[r²SCAN+D3(BJ)-ATM] ordered TaMo0.5W0.5SiC3 [Cm, no. 8], +2.4% biaxial strain in the (001) plane: calculated band gap = 0.00 eV
[mTASK] CuNCO [P21/m]: hole conductivity effective mass (directional harmonic mean) = 1.660 m_e
[PET-OMat-S (machine-learned potential)] ZrIr2SiGe [I4mm]: G_Hill = 62.95 GPa, aggregate Young's modulus Y (VRH) = 169.6 GPa, elastic stiffness coefficient c11 = 279.1 GPa, elastic stiffness coefficient c12 = 153.8 GPa, elastic stiffness coefficient c13 = 121.9 GPa, elastic stiffness coefficient c33 = 308.5 GPa
[N12-SX] C5FeO5 [C2/c, no. 15]: calculated direct gap Eg,dir = 4.884 eV
[rev-vdW-DF2] Y3PSb2 [P-3m1], +1.5% biaxial strain in the (0001) plane, other dimensions held: density of states within about 0.2 eV of the Fermi energy = 0.162 states/eV per atom
[N12-SX] Pt7In [Fm-3m, no. 225]: calculated band gap = 0.00 eV
[hybrid DFT (HSE06)] AlSiO3 [P-31m, no. 162], -1% uniaxial strain along [1-100]: volume per atom = 10.7 Å3/atom
[HSEsol] C3H6N8 [P-1, no. 2], at 1 GPa (remark: doubtful): hole conductivity effective mass (directional harmonic mean) = 2.848 m_e
[DFT (PBEsol)] CdPb4S5 [I4/mmm, no. 139]: electron effective mass m* = 0.24 m_e
[DFT (PBEsol)] HfFeIr6 [Fm-3m], on the lattice of HfTaIr6: density of states within about 0.2 eV of the Fermi energy = 1.081 states/eV per atom, spin polarisation near the Fermi level = 36.28 %, largest single-site spin moment (m_max) = 2.666 μB
[MEAM (force field)] Co3Pd5 [P4/mmm, no. 123], +3% biaxial strain in the (001) plane: strain energy per atom = 22.64 meV/atom, mean in-plane stress σ∥ (positive = tensile) = 7.708 GPa
[DFT (PBEsol)] GaAl2P3 [P3m1, no. 156], +1.6% uniaxial strain along [0001], other dimensions held (remark: without LO-TO splitting): maximum zone-center phonon frequency (no LO-TO splitting) = 429 cm^-1
[GLLB-SC] ordered Mg0.25Cd0.75S0.875Se0.125 [P3m1, no. 156]: electron effective mass m* = 0.20 m_e
[DFT (r2SCAN)] RuNi2Al3 [P-3m1], +0.75% biaxial strain in the (11-20) plane: calculated band gap = 0.00 eV
[r²SCAN+D3(BJ)] arsenic(III) sulfide [Pnma, no. 62]: formation enthalpy = -0.18 eV/atom; vs experiment: As2S3 (phase not stated): formation enthalpy -20 kcal/mol (298 K)
[PET-MAD-S 1.6 (machine-learned potential)] calcium nitride fluoride [Fd-3m, no. 227]: lowest zone-center optical phonon frequency (negative if imaginary) = 121.7 cm^-1
[DFT (r2SCAN)] CsRbLi2Br4 [Imm2]: a-axis lattice constant = 4.335 Å, cell length b = 7.605 Å, c-axis lattice parameter = 15.98 Å, theoretical density = 3.478 g/cm^3, ⟨dNN⟩ = 2.780 Å, shortest Li–neighbor distance in the first coordination shell = 2.479 Å
[DFT (r2SCAN)] bcc iron [Im-3m, no. 229]: density of states within about 0.2 eV of the Fermi energy = 0.755 states/eV per atom, mean carrier speed at the Fermi energy = 4.447 10⁵ m/s, spin polarisation near the Fermi level = -67.17 %, G_Hill = 66.60 GPa, aggregate Young's modulus Y (VRH) = 178.5 GPa, elastic stiffness coefficient c11 = 233.4 GPa; vs experiment: shear modulus 82 GPa (polycrystal, electrolytic), Young's modulus 207 GPa (ingot iron), C11 237 GPa (α, bcc, single crystal, 298 K)
[DFT (r2SCAN)] AgAl4 [R-3m], -1.2% uniaxial strain along [1-100]: volume per atom = 16.1 Å3/atom
[LDA (VWN)] chalcopyrite-type CuPN2: calculated band gap = 1.85 eV
[Stillinger-Weber (force field)] Cd5ZnS2Te4 [P3m1, no. 156]: lowest zone-center optical phonon frequency (negative if imaginary) = 29.58 cm^-1
[TASK] Li3BiO4 [I-43m, no. 217]: calculated direct gap Eg,dir = 2.348 eV
[TASK] indium monosulfide [Pnnm, no. 58], +1.12% shear strain between [010] and [100]: calculated direct gap Eg,dir = 2.647 eV; vs experiment: unstrained InS (orthorhombic, Pnnm): smallest direct gap 2.58 eV (single crystal, 10 K, optical absorption)
[DFT (r2SCAN)] ordered CoNiGe0.5Si0.5 [P4/mmm, no. 123], on the lattice of Ni2Pd2GeSi: density of states within about 0.4 eV of the Fermi energy = 0.765 states/eV per atom, spin polarisation near the Fermi level = -39.80 %, largest single-site spin moment (m_max) = 0.735 μB